Calculated properties

We ran r2SCAN+D3(BJ) on vanadium sulfide (VS2) (space group R-3m, no. 166) (under biaxial strain of +1.6% in the (0001) plane) (remark: without LO-TO splitting) and found that its highest Γ-point phonon frequency is 409 cm^-1. Measurements on unstrained VS2 (P-3m1) find a highest zone-centre phonon of 390 cm⁻¹ (powder, 5 K, far-infrared absorption in a CsI pellet). When In2GaAlTe4 (space group C2) is calculated with DFT-LDA (remark: without LO-TO splitting), the highest Γ-point phonon frequency is 314 cm^-1.